Calculations on LiBiS$_{2}$ in I4$_{1}$/amd, #141 with HSE06 yield a calculated band gap of 1.13 eV.
Calculations on Na$_{2}$Sr$_{2}$PbO$_{5}$ in Cm, #8 with HSE06 yield a calculated band gap of 2.70 eV.
Calculations on Fe$_{3}$Ge in Pm-3m, #221 with PBE yield a calculated band gap of 0.00 eV.
Calculations on BaPb$_{2}$IF$_{5}$ in P4/nmm, #129 with r2SCAN yield a calculated band gap of 3.42 eV.
Calculations on V4WO13 in Pm with HSE06 yield a calculated band gap of 2.68 eV.
Calculations on YBe2Al2 in I4/mmm with r2SCAN yield a calculated band gap of 0.00 eV.
Calculations on LiCaAs in Pnma with HSE06 yield a calculated band gap of 1.84 eV.
Calculations on YAgO$_{2}$ in R-3m, #166 with DD-r2SCANH with spin-orbit coupling yield a calculated band gap of 4.54 eV.
Calculations on Ca$_{5}$MgP$_{4}$ in Pmn2$_{1}$, #31 (start: r²SCAN) with GW (G0W0 from r2SCAN) yield a calculated band gap of 2.61 eV.
With GW (G0W0 from r2SCAN), we obtain for CsInO$_{2}$ in I-42d, #122 a calculated band gap of 3.91 eV.
With HSE06, we obtain for BaHgTeSe in Cmc2$_{1}$, #36 a calculated band gap of 1.40 eV.
Calculations on RbIO3 in R3m with HSE06 yield a calculated band gap of 3.78 eV. Experimentally, RbIO3 (R3m) has a band gap of 4.0 eV (powder).
With r2SCAN, we obtain for YbZnH$_{3}$ in Pm-3m, #221 a calculated band gap of 0.00 eV.
With PBEsol, we obtain for PtZn$_{6}$Ge in Fm-3m, #225 a calculated band gap of 0.00 eV.
With DD-r2SCANH with spin-orbit coupling, we obtain for Sr$_{2}$GaHf$_{2}$N$_{5}$ in P3m1, #156 a calculated band gap of 1.66 eV.
Calculations on CdZn(SCN)$_{4}$ in I-4, #82 with r2SCAN yield a calculated band gap of 3.94 eV.
With HSE06, we obtain for delafossite AgInO$_{2}$ in R-3m, #166 a calculated band gap of 1.64 eV. In experiments on it, the band gap is 1.9 eV (α, delafossite).
With HSE06, we obtain for SrBeH$_{4}$ in I4$_{1}$/amd, #141 a calculated band gap of 3.57 eV.
Calculations on Li$_{2}$TbGa in Fm-3m, #225 with r2SCAN (remark: 4f levels left out) yield a calculated band gap of 0.00 eV.
Calculations on Li$_{2}$ZnO$_{2}$ in P4$_{2}$/nmc, #137 with r2SCAN+rVV10 yield a calculated band gap of 3.11 eV.
Calculations on NOF$_{3}$ in P6$_{3}$mc, #186 (start: r²SCAN) with GW (G0W0 from r2SCAN) yield a calculated band gap of 11.03 eV.
With r2SCAN+rVV10, we obtain for YOTeBr in P4/nmm, #129 a calculated band gap of 0.00 eV.
Calculations on Ca$_{3}$GeO in P-62c, #190 with r2SCAN yield a calculated band gap of 0.87 eV. In experiments on Ca3GeO (Imma), the optical gap is 0.8 eV (from a Tauc plot for a direct gap, at room temperature, by diffuse reflectance, on a pressed powder).
With HSE06, we obtain for CsGeI$_{3}$ in R3m, #160 a calculated band gap of 1.09 eV. In experiments on it, the band gap is 1.63 eV.
With DD-r2SCANH, we obtain for ScAlCO in R-3m, #166 a calculated band gap of 1.33 eV.
With HSE06, we obtain for HfAsNBr2 in P21/m a calculated band gap of 1.39 eV.
Calculations on Ba3HfS5 in P4/mmm with HSE06 yield a calculated band gap of 1.56 eV.
Calculations on Cs$_{2}$NiTe$_{4}$ in Cmcm, #63 with HSE06 yield a calculated band gap of 1.17 eV.
Calculations on NaHgP in P63mc with r2SCAN yield a calculated band gap of 0.00 eV.
With HSE06, we obtain for SrSn$_{3}$F$_{8}$ in P4mm, #99 a calculated band gap of 3.90 eV.
With HSE06 with spin-orbit coupling, we obtain for SrSnN2 in R-3m a calculated band gap of 2.24 eV.
With HSE06, we obtain for PbClF in P-62m, #189 a calculated band gap of 4.39 eV. In experiments on PbClF (P4/nmm), the band gap is 5.2 eV (single crystal, reflection spectroscopy).